First-principles data

## CsBaAs (#62)
r²SCAN+rVV10 results
net magnetic moment μ: 0.00 Bohr magnetons per atom

## K4P2S6 (C2/m)
HSE06 results
calculated E_gap: 3.89 eV

## YTi2Ga4 (#139)
r²SCAN+rVV10 results
volume per atom: 17.5 Å³ per atom
lab value: volume = 17.65 Å³/atom (diffraction)

## RbTlSe (Pnma)
r²SCAN+rVV10 results
E_form: -0.89 eV atom⁻¹

## BaGe2 (P-3m1)
isotropic Eliashberg theory in PBEsol results
Tc (isotropic Migdal–Eliashberg): 0.0 K

## K2Be2O3 (#166)
HSE06 results
calculated E_gap: 3.82 eV

## BiF5 (#87)
r²SCAN+rVV10 results
ρ_calc: 5.99 g/cc
energy relative to competing phases: -120 meV/atom
cohesive energy Ec: 3.14 eV atom⁻¹
lab value: density = 5.55 g/cm³ (298 K)

## BeIBr (#65), temperature: 300, carriers: holes, doping: 19
r²SCAN results
hole deformation potential Ξh: 1.8 eV
ε∞ (AMSET input): 3.2

## Rb2HfBr6 (#164)
r²SCAN+rVV10 results
ρ_calc: 4.70 g/cc
energy relative to competing phases: 17 meV/atom
cohesive energy Ec: 3.76 eV atom⁻¹

## O1-LiTiS2
r²SCAN results
volume per atom: 16.3 Å³ per atom
lab value: volume = 16.03 Å³/atom (diffraction)

## CsH (Pm-3m)
HSE06 results
calculated minimum direct energy gap: 3.65 eV
lab value: CsH (Fm-3m): band gap = 4.4 eV (at zero pressure)

## Ba3CaMoO7 (#4)
r²SCAN with independent particles and HSE06's gap results
ε∞ (IPA): 4.30
Abbe coefficient: 18.6
polarization-dependent absorption edge shift: 0.10 eV
photovoltaic efficiency limit for an absorber thickness of 500 nm: 0.6 %
absorption coefficient at 589 nm: 0.00 per μm

## La4O5Te (P-3m1)
HSE06, of the electrons alone, at long wavelengths results
n_max − n_min: 0.037
optical index n: 2.244

## CaNiAl2 (#63), wavelength: 633, thickness: 10
PBEsol results
a* − b*: 3

## K2BeTe2 (Ibam)
HSE06 results
calculated E_gap: 3.33 eV

## Nb6CuGe (Pm-3)
r²SCAN results
E_form: -0.10 eV atom⁻¹

## Tl4CaBr6 (#12)
r²SCAN+rVV10 results
wavenumber of the softest optical phonon: 14 cm-1
highest phonon frequency: 214 cm-1

## NbTcSb (#216)
anisotropic Eliashberg theory in PBEsol results
Tc obtained by solving the anisotropic Eliashberg equations: 13.6 K

## SnPo (#62)
vdW-DF-cx results
ρ_calc: 8.34 g/cc
energy relative to competing phases: 27 meV/atom
DOS at the Fermi level: 0.06 per eV per atom

## K2HgSe2 (#139)
r²SCAN+rVV10 results
net magnetic moment μ: 0.00 Bohr magnetons per atom

## Ga3HfN4 (#156)
r²SCAN results
net magnetic moment μ: 0.00 Bohr magnetons per atom

## AgNbO3 (Pmc21)
r²SCAN results
ion-clamped dielectric constant (r²SCAN): 6.03

## LiTi2Al5 (#139)
r²SCAN results
volume per atom: 15.4 Å³ per atom

## Ag2BaGeSe4 (I222)
HSE06 results
calculated E_gap: 1.02 eV
lab value: band gap = 1.57 eV (orthorhombic)